Calculated properties

Crystal, Symmetry, Case, Functional, Remark, Result, measured
MgPt7, "Fm-3m, cubic", "Fe_Pt (next to 12 Pt), doped with 3.57% iron", r2SCAN, -, density of electronic states g(E) within roughly 0.4 eV on either side of the Fermi level 0.897 states/eV per atom; spin polarisation near the Fermi level 0.43 %; total magnetic moment per cell 5.852 μB; largest local spin magnetic moment μ_spin 3.512 μB, -
(100)-oriented FePt2Ga surface, "I4/mmm, tetragonal", 3.9 Å slab, PBEsol+SOC, -, computed E_gap 0.00 eV, -
(010)-oriented HfZrBi surface, "Pnma, orthorhombic", 7.8 Å slab, r2SCAN, -, E_vac − EF 3.54 eV, -
Ba2CuGa3Ge4, "C222, orthorhombic", "Si_Ga (4-fold site), 1 out of 9", SG4, -, density of electronic states g(E) within roughly 0.4 eV on either side of the Fermi level 0.330 states/eV per atom, -
PbZrO3, Pbam, "Sn substituting for Pb (8-fold site), 1 in 8", HSE06, -, computed largest spacing between adjacent energy levels near the Fermi level 3.467 eV; computed E_LUMO − E_HOMO 3.467 eV, -
(10-10)-oriented ScPd2Sn surface, "P63/mmc, hexagonal", 11.6 Å slab, MS0, -, computed E_gap 0.00 eV, "bulk ScPd2Sn (BiF3 type, Fm-3m): band gap 0 eV (a metal, no gap)"
UHg2, P6/mmm, "(11-20) surface, 7.6 Å film", HSE06, -, computed E_gap 0.00 eV, -
(10-10)-oriented D019 TiCo3 surface, -, 8.7 Å slab, MEAM (force field), -, surface energy per unit area 2.72 J/m^2, -
Ni4AuGa3, "P4/mmm, tetragonal", "neutral V_Ni, simulation box of 32 atoms", HSE06, -, density of electronic states g(E) within roughly 0.4 eV on either side of the Fermi level 0.348 states/eV per atom, -
HfCu8In3, "Cm, monoclinic", -, PBEsol, -, density of electronic states g(E) within roughly 0.4 eV on either side of the Fermi level 0.278 states/eV per atom, -
(111)-oriented YbIn3 surface, "Pm-3m, cubic", 10.5 Å slab, HISS, doubtful, density of electronic states g(E) within roughly 0.2 eV on either side of the Fermi level 0.545 states/eV per atom, -
Sr2OPo, "P4/nmm, tetragonal", -, PET-MAD-S 1.6+D3(BJ) (machine-learned potential), without LO-TO splitting, highest Γ-point phonon frequency 399 cm-1, -
(010)-oriented Ti4In surface, "Immm, orthorhombic", 3.9 Å slab, r²SCAN+SOC, -, density of electronic states g(E) within roughly 0.2 eV on either side of the Fermi level 1.008 states/eV per atom, -
(11-20)-oriented Y2C surface, "P-3m1, trigonal", 3.5 Å slab, r²SCAN+SOC, doubtful: it includes the strain energy of another functional's geometry, surface energy per unit area 1.04 J/m^2, -
ordered NaSe0.25S0.75, "P3m1, trigonal", -, SevenNet-0 (machine-learned potential), -, arithmetic mean of the Voigt and Reuss shear moduli 10.08 GPa; E_Hill 26.14 GPa; maximum phonon frequency at Γ (simulation cell) 461.4 cm-1; mixing enthalpy with respect to P63/mmc NaSe and P63/mmc NaS 0.959 meV/atom; νH 0.297; aggregate compressional wave velocity VP 3.850 km s⁻¹, -
(11-20)-oriented Sc4Ru2ZnGa surface, "R-3m, rhombohedral", 4.6 Å slab, HSE06, doubtful: it includes the strain energy of another functional's geometry, surface energy per unit area 1.46 J/m^2, -
Nb2As3, "C2/m, monoclinic", -, HSE06, -, density of electronic states g(E) within roughly 0.4 eV on either side of the Fermi level 0.395 states/eV per atom, -
D03 Ta3W, Fm-3m, -, EAM (force field), -, mean atomic volume 17.3 Å³ per atom, -
HfCo2Al5, I4/mmm, "(100) surface, 9.8 Å film", HSE06, -, E_vac − EF 4.45 eV, -
La2CuCoGe4, "Pm, monoclinic", -, r2SCAN, -, density of electronic states g(E) within roughly 0.4 eV on either side of the Fermi level 0.430 states/eV per atom, -
ScTaFe4, "F-43m, cubic", -, r²SCAN-L, -, density of electronic states g(E) within roughly 0.4 eV on either side of the Fermi level 0.717 states/eV per atom; spin polarisation near the Fermi level -1.42 %; largest local spin magnetic moment μ_spin 2.065 μB, "ScTaFe4 (alloy, P63/mmc): ordered moment 0.32 μB (for Fe, 1.5 K, neutron powder diffraction)"
La3GeN, P4/mbm, -, PBEsol, -, mean atomic volume 24.4 Å³ per atom, -
(110)-oriented Zn3S2Se surface, "Cmc21, orthorhombic", 7.6 Å slab, r2SCAN, -, VBM depth below vacuum 6.33 eV, -
ScZn2, "P63/mmc, hexagonal", "neutral V_Zn (12-fold site), simulation box of 36 atoms", LDA, -, density of electronic states g(E) within roughly 0.4 eV on either side of the Fermi level 0.893 states/eV per atom, -
Sc4Pd2CuIn, R-3m, "(10-10) surface, 5.4 Å film", HSE12, -, density of electronic states g(E) within roughly 0.2 eV on either side of the Fermi level 0.488 states/eV per atom, -
MgCdZn5O7, "R3m, rhombohedral", "neutral Cd_Zn (site 3 of 5), vs. pure elements, 42 atoms/cell", MACE-MPA-0 (machine-learned potential), -, ΔEf 1.00 eV, -
ordered Hg0.75Zn0.25Se0.5Te0.5, "Pm, monoclinic", "As_Te (next to 4 Hg), 1 out of 8", r2SCAN, -, ΔE_sub 0.76 eV, -
Bi2InS4I, "C2/m, monoclinic", "As_S (next to 1 Bi and 2 In), 1 out of 24", SevenNet-l3i5 (machine-learned potential), -, ΔE_sub 1.18 eV, -
CuHg2GaS4, "I-4, tetragonal", "Ag_Hg (site 2 of 2), doped with 25% silver", r2SCAN, -, a-axis length 5.659 Å; unit-cell parameter c 10.82 Å; average bond length at the dopant site (4 nearest neighbors) 2.527 Å; change in cell volume per atom -1.498 %, -
Rh2Ni3, -, "(001) thin film, ≈13-Å-thick layer, film plane {110} in the underlying cubic frame, outermost Ni exchanged for Pt", PBEsol, doubtful, magnetization M 0.30 μB/atom, -
In2Al2NP3, Pmm2, "neutral Al vacancy, 32-atom cell, from the pure elements", MACE-MPA-0 (machine-learned potential), -, ΔEf 3.67 eV, -
AuO, "I41/a, tetragonal", "S_O, 1 out of 16", SevenNet-0+D3(BJ) (machine-learned potential), -, ΔE_sub 0.18 eV, -